{"formula": "PdPt2NiGe2", "sg": "P3m1, #156", "case": "Au-on-Pt substitution (next to 4 Ge, 3 Pd and 3 Pt), 1 in 12", "xc": "HSE06 hybrid DFT", "density of states within about 0.4 eV of the Fermi energy [states/eV per atom]": 0.247}
{"formula": "Pd13Ag3", "sg": "Amm2", "case": "neutral Pd vacancy (site 3 of 7), 32-atom cell", "xc": "r²SCAN+SOC", "density of states within about 0.4 eV of the Fermi energy [states/eV per atom]": 1.309}
{"formula": "FeMoO4", "sg": "F-43m, #216", "xc": "vdW-DF-C09", "density of states within about 0.4 eV of the Fermi energy [states/eV per atom]": 0.384, "spin polarization around the Fermi energy [%]": -100, "maximum spin magnetic moment on a single atom [μ_B]": 3.488}
{"formula": "TaNb4VN6", "sg": "R3, #146", "case": "Ti-on-vanadium substitution, 1 in 4", "xc": "DFT (PBEsol)", "density of states within about 0.4 eV of the Fermi energy [states/eV per atom]": 0.261}
{"formula": "VWMoRu", "sg": "F-43m, #216", "case": "Hf-on-vanadium substitution, 1 in 8", "xc": "rMS-RPBEl", "density of states within about 0.4 eV of the Fermi energy [states/eV per atom]": 0.895}
{"formula": "Y2Pt4InGe3", "sg": "C222", "case": "Si substituting for Ge (8-fold site), 1 in 9", "xc": "DFT (PBEsol)", "density of states within about 0.4 eV of the Fermi energy [states/eV per atom]": 0.535}
{"formula": "L12 Pt3Sn", "sg": "Pm-3m", "case": "Zn substituting for Sn, 25% Zn", "xc": "BEEF-vdW", "density of states within about 0.4 eV of the Fermi energy [states/eV per atom]": 0.567}
{"formula": "CaCu11Si", "sg": "P-1, #2", "xc": "HSE06 hybrid DFT", "density of states within about 0.4 eV of the Fermi energy [states/eV per atom]": 0.235}
{"formula": "Ti3Nb3Al10", "sg": "Cmmm", "case": "Ta substituting for Nb (next to 12 Al), 1 in 6", "xc": "r²SCAN+SOC", "density of states within about 0.4 eV of the Fermi energy [states/eV per atom]": 0.485}
{"formula": "CaCuAs", "sg": "P-6m2", "xc": "HSEsol", "density of states within about 0.4 eV of the Fermi energy [states/eV per atom]": 0.146}
{"formula": "Hf3Zr2C2N3", "sg": "C2/m", "case": "Ti substituting for Hf (next to 3 C and 3 N), 1 in 9", "xc": "HSE06 hybrid DFT", "density of states within about 0.4 eV of the Fermi energy [states/eV per atom]": 0.187}
{"formula": "Ti4AuGaC2", "sg": "P-6m2", "case": "Sn substituting for Ga, 1 in 4", "xc": "HISS", "density of states within about 0.4 eV of the Fermi energy [states/eV per atom]": 0.393}
{"formula": "Ca2Rh3Ni", "sg": "R-3m, #166", "case": "Pt-on-Ni substitution, 1 in 4", "xc": "BEEF-vdW", "density of states within about 0.4 eV of the Fermi energy [states/eV per atom]": 0.889}
{"formula": "BaMg6Ag2", "sg": "P4/mmm, #123", "case": "In-on-Mg substitution (site 2 of 3), 2.08% In", "xc": "r2SCAN meta-GGA", "density of states within about 0.4 eV of the Fermi energy [states/eV per atom]": 0.464}
{"formula": "HfNbCoSi2", "sg": "C2/m, #12", "case": "Ga-on-Si substitution (next to 3 Co, 4 Hf, 1 Nb and 1 Si), 1 in 12", "xc": "DFT (PBEsol)", "density of states within about 0.4 eV of the Fermi energy [states/eV per atom]": 0.615}
{"formula": "CaIrSn3", "sg": "I4mm, #107", "case": "neutral Ir-on-Ca antisite, 25-atom cell", "xc": "r2SCAN meta-GGA", "density of states within about 0.4 eV of the Fermi energy [states/eV per atom]": 0.412}
{"formula": "In9GaSn2", "sg": "P4/mmm, #123", "xc": "r²SCAN+rVV10", "density of states within about 0.4 eV of the Fermi energy [states/eV per atom]": 0.463}
{"formula": "Nb2WTiC4", "sg": "R3m, #160", "xc": "r2SCAN meta-GGA", "density of states within about 0.4 eV of the Fermi energy [states/eV per atom]": 0.343}
{"formula": "Y3Sc2Sb3", "sg": "P6_3/mcm, #193", "xc": "r²SCAN+SOC", "density of states within about 0.4 eV of the Fermi energy [states/eV per atom]": 0.768}
{"formula": "KAgF3", "sg": "Pm-3m, #221", "xc": "DFT-LDA", "density of states within about 0.4 eV of the Fermi energy [states/eV per atom]": 0.245}
{"formula": "CaYNi4Si4", "sg": "Cmmm", "case": "Pd substituting for Ni, 1 in 12", "xc": "HSE06 hybrid DFT", "density of states within about 0.4 eV of the Fermi energy [states/eV per atom]": 0.420}
{"formula": "TiMoGe4", "sg": "Pmn2_1, #31", "xc": "TPSS", "density of states within about 0.4 eV of the Fermi energy [states/eV per atom]": 0.564, "enthalpy of mixing ΔH_mix from the Pnma end members TiGe2 and MoGe2 [meV/atom]": 53.16}
{"formula": "Hf3ZrMo2Ge4", "sg": "Amm2", "xc": "optB86b-vdW", "density of states within about 0.4 eV of the Fermi energy [states/eV per atom]": 0.355}
{"formula": "LaPd", "sg": "Pnma, #62", "case": "Au-on-Pd substitution, 1 in 16", "xc": "HSE06 hybrid DFT", "density of states within about 0.4 eV of the Fermi energy [states/eV per atom]": 0.602}
{"formula": "TiPdTe4", "sg": "P-3m1, #164", "case": "Ni-on-Pd substitution, 1 in 4", "xc": "HSE06 hybrid DFT", "density of states within about 0.4 eV of the Fermi energy [states/eV per atom]": 0.440}
{"formula": "L21 MnCo2Ge", "xc": "MS-PBEl", "density of states within about 0.4 eV of the Fermi energy [states/eV per atom]": 0.342, "spin polarization around the Fermi energy [%]": 86.72, "maximum spin magnetic moment on a single atom [μ_B]": 3.134, "measured": "ordered moment = 3.25 μB (for Mn, XMCD)"}
{"formula": "Ru5Co3Ge2Si6", "sg": "P4mm", "case": "Ni substituting for Si (site 4 of 6), 16.7% Ni", "xc": "r2SCAN meta-GGA", "density of states within about 0.4 eV of the Fermi energy [states/eV per atom]": 0.344, "spin polarization around the Fermi energy [%]": -14.03, "maximum spin magnetic moment on a single atom [μ_B]": 1.458}
{"formula": "AgCu", "sg": "P4mm, #99", "xc": "SOGGA", "density of states within about 0.4 eV of the Fermi energy [states/eV per atom]": 0.282}
{"formula": "SrCaPt6Ga4", "sg": "P6/mmm, #191", "xc": "HSE06 hybrid DFT", "remark": "doubtful", "density of states within about 0.4 eV of the Fermi energy [states/eV per atom]": 0.185}
{"formula": "TiPt12In3", "sg": "P4/mmm", "xc": "r²SCAN+rVV10", "density of states within about 0.4 eV of the Fermi energy [states/eV per atom]": 0.564}
{"formula": "Zn3Al2Sn3N8", "sg": "Pm, #6", "case": "Ge-on-Sn substitution (site 1 of 3), 1 in 6", "xc": "DFT-LDA", "density of states within about 0.4 eV of the Fermi energy [states/eV per atom]": 0.115}
{"formula": "PdSn4", "sg": "C2/m, #12", "xc": "r2SCAN meta-GGA", "density of states within about 0.4 eV of the Fermi energy [states/eV per atom]": 0.423}